First-principles data

## LiSO$_3$Br (space group C2/m, No. 12)
HSE06 results
calculated least direct gap: 5.04 eV
calculated band gap with spin-orbit coupling: 4.90 eV

## CuGaGeS$_4$ (space group I-4, No. 82)
HSE06 results
calculated least direct gap: 2.76 eV
calculated band gap with spin-orbit coupling: 2.75 eV

## YbZn$_2$As$_2$ (space group P-3m1, No. 164)
HSE06 results
calculated least direct gap: 0.86 eV
calculated band gap with spin-orbit coupling: 0.53 eV
calculated least direct gap with spin-orbit coupling: 0.77 eV

## Sr$_2$MgMoO$_6$ double perovskite (space group P2$_1$/c, No. 14)
HSE06 results
calculated least direct gap: 3.56 eV
calculated band gap with spin-orbit coupling: 3.56 eV
observed: Sr2MgMoO6 (I4/m): band gap = 2.7 eV (powder, diffuse reflectance)

## Na$_6$Mn$_2$V$_4$O$_{15}$ (space group P2/c, No. 13)
HSE06 results
calculated least direct gap: 3.09 eV

## Na$_2$HgMnI$_6$ (space group R3, No. 146)
HSE06 results
calculated least direct gap: 2.61 eV
calculated band gap with spin-orbit coupling: 2.39 eV

## C$_8$H$_{15}$N$_5$O$_8$ (space group P-1, No. 2)
r2SCAN+rVV10 results
calculated least direct gap: 3.49 eV

## Y6RuCl10 (space group P-1)
HSE06 results
calculated least direct gap: 0.73 eV

## Y$_2$WO$_6$ (space group P2$_1$2$_1$2$_1$, No. 19)
r²SCAN results
calculated least direct gap: 3.77 eV
calculated band gap with spin-orbit coupling: 3.69 eV

## AgCd$_2$(PO$_4$)$_2$ (space group P-1, No. 2)
HSE06 results
calculated least direct gap: 2.27 eV

## Li$_2$MnP$_2$O$_7$ (space group P2$_1$/c, No. 14)
HSE06 results
calculated least direct gap: 5.79 eV

## LiNbO3-type LiOsO3 (space group R3c)
r²SCAN results
calculated least direct gap: 0.87 eV
calculated band gap with spin-orbit coupling: 0.34 eV

## K2TiF6 (space group P63mc)
HSE06 results
calculated least direct gap: 7.21 eV
calculated band gap with spin-orbit coupling: 7.19 eV

## Cs$_3$Bi$_2$Br$_9$ (space group P-3m1, No. 164)
HSE06 results
calculated least direct gap: 3.15 eV
calculated band gap with spin-orbit coupling: 2.24 eV
calculated least direct gap with spin-orbit coupling: 2.40 eV
observed: optical gap = 2.6 eV (trigonal layered perovskite derivative, powder, UV-vis diffuse reflectance), optical gap = 2.46 eV (layered vacancy-ordered perovskite, powder, UV-vis reflectance)

## VO2F (space group P1)
HSE06 results
calculated least direct gap: 3.11 eV
calculated band gap with spin-orbit coupling: 3.07 eV

## FrRbCu$_2$Te$_2$ (space group Cm, No. 8)
HSE06 results
calculated least direct gap: 1.30 eV
calculated band gap with spin-orbit coupling: 1.24 eV
calculated least direct gap with spin-orbit coupling: 1.24 eV

## K$_2$Np$_2$VS$_6$ (space group C2/m, No. 12)
HSE06 results
calculated least direct gap: 1.51 eV

## Al10Si2O19 (space group Pm)
HSE06 results
calculated least direct gap: 5.54 eV
calculated band gap with spin-orbit coupling: 5.54 eV

## Rb$_2$K$_5$O$_2$Br$_3$ (space group I4/mmm, No. 139)
HSE06 results
calculated least direct gap: 2.15 eV
calculated band gap with spin-orbit coupling: 2.15 eV

## C$_2$H$_8$ClN$_5$O (space group P-1, No. 2)
HSE06 results
calculated least direct gap: 5.85 eV
calculated band gap with spin-orbit coupling: 5.76 eV

## PaS$_4$I (space group P2$_1$/m, No. 11)
HSE06 results
calculated least direct gap: 1.92 eV
calculated band gap with spin-orbit coupling: 1.67 eV
calculated least direct gap with spin-orbit coupling: 1.74 eV

## SrCr$_3$O(PO$_4$)$_3$ (space group P2$_1$/m, No. 11)
HSE06 results
calculated least direct gap: 2.85 eV

## NaInNpS4 (space group Imma, No. 74)
HSE06 results
calculated least direct gap: 2.46 eV

## Rb2NpI2Br4 (space group C2/m)
r2SCAN+rVV10 results
calculated least direct gap: 1.33 eV
calculated band gap with spin-orbit coupling: 1.19 eV